Within GGA-PBE, the (11-20) surface of RhCo in P-6m2 (6.6 Å film) is found to have a work function Φ of 4.40 eV.
A sheet of BiGeSbTe₄ in R3m, #160 (thickness of 2 layers) was studied in GGA-PBE (remark: doubtful), where its work function Φ equals 5.23 eV.
Within GGA-PBEsol, a BaBiSr(1 0 0) slab in I4/mmm, #139 (slab thickness = 5.1 Å) is found to have a work function Φ of 2.19 eV.
a Cu₂LaSn₂(1 0 0) slab in P4/nmm, #129 (slab thickness = 6.8 Å) was studied in r²SCAN, where its work function Φ equals 4.03 eV.
A (100) film of Ba₂O₆PbSn (about 9 Å thick, with sulfur in place of the outermost oxygen) was studied in vdW-DF-C09, where its work function Φ equals 6.39 eV.
In the lab, the (110) surface of Nb (Im-3m) shows a work function of 4.63 eV ((110) face). Within GGA-PBEsol, the (110) surface of Nb in Im-3m (7.0 Å film) is found to have a work function Φ of 4.67 eV.
The (111) surface of Pt3Hg in Pm-3m (11.5 Å film) was studied in r²SCAN, where its work function Φ equals 5.22 eV.
Within GGA-PBEsol, an ordered CoSi₀.₂₅Ge₀.₇₅(0 1 0) slab in Cm, #8 (slab thickness = 7.3 Å) is found to have a work function Φ of 4.82 eV.
Sb substituting for Ge in a sheet of Al2GeI2 (1 in 7) was studied in rVV10, where its work function Φ equals 4.80 eV.
Within GGA-PBEsol, a (001) film of GeRuTi (slab thickness of about 12 Å, indexed in the ordered cell, Ti atoms nearest the surface replaced with Ta) is found to have a work function Φ of 3.74 eV.
Within GGA-PBE, a B2 AuZn(1 1 0) slab in Pm3̄m, #221 (slab thickness = 9.0 Å) is found to have a work function Φ of 4.69 eV.
As measured, Cs (Im-3m) has a work function of 1.9 eV (photoelectric). Within GGA-PBE, a hcp caesium(0001) slab (slab thickness = 17.6 Å) is found to have a work function Φ of 2.07 eV.
an Al₂CdSb₄Sn(0 1 0) slab in Cm, #8 (slab thickness = 6.7 Å) was studied in GGA-PBEsol, where its work function Φ equals 4.91 eV.
A (110) film of Al₂NiRu (about 10 Å thick, with copper in place of the outermost aluminum) was studied in GGA-PBEsol, where its work function Φ equals 4.97 eV.
a CrB-type yttrium monosilicide(1 0 0) slab (slab thickness = 8.6 Å) was studied in GGA-PBE, where its work function Φ equals 3.69 eV.
In the lab, WTe2 (Pmn21) shows a work function of 4.9 eV ((001) face, laser ARPES). Within PBE+D3(BJ), a sheet of tungsten(IV) telluride in Pmn2₁, #31 (thickness of 2 layers) (remark: doubtful: the result may have an error that comes from the set-up or the analysis) is found to have a work function Φ of 4.35 eV.
In experiments on WSi2 (I4/mmm), the work function is 4.62 eV. a hexagonal tungsten silicide(0001) slab (slab thickness = 6.6 Å) was studied in GGA-PBEsol, where its work function Φ equals 4.42 eV.
In experiments on YB4 (phase not stated), the work function is 3.2 eV (1530 to 1890 K, Richardson value, powder cathode on Ta after conditioning, thermionic emission). Within r²SCAN, an yttrium tetraboride(1 0 0) slab in P4/mbm, #127 (slab thickness = 14.0 Å) is found to have a work function Φ of 3.78 eV.
Experimentally, In (tetragonal, In type, I4/mmm) has a work function of 4.08 eV. an indium metal(0 0 1) slab in I4/mmm, #139 (slab thickness = 13.5 Å) was studied in GGA-PBEsol, where its work function Φ equals 4.11 eV.
In the lab, WN (phase not stated) shows a work function of 5 eV (capacitor top electrode material). The (10-10) surface of WN in P63mc (5.0 Å film) was studied in WC, where its work function Φ equals 5.16 eV.
an ordered W₀.₅Mo₀.₅N(1 0 0) slab in Imm2, #44 (slab thickness = 5.7 Å) was studied in GGA-PBEsol, where its work function Φ equals 4.27 eV.
Within GGA-PBEsol, a (11-20) film of niobium(III) nitride (about 7 Å thick, with molybdenum in place of the outermost niobium) is found to have a work function Φ of 4.61 eV.
Experimentally, Co (P63/mmc) has a work function of 5 eV (UPS). a hcp cobalt metal(101̄0) slab (slab thickness = 12.8 Å) was studied in GGA-PBE, where its work function Φ equals 4.74 eV.
Within rev-vdW-DF2, a Bi_Hf center in a sheet of ordered Hf₀.₅Ti₀.₅SSe (x_Bi = 16.7%) is found to have a work function Φ of 5.91 eV.